NaInMo2O8 (P-1): calculated and measured properties

Volume. Calculations give 15.72 Å³/atom with r²SCAN. Experiment gives 15.82 Å³/atom (diffraction).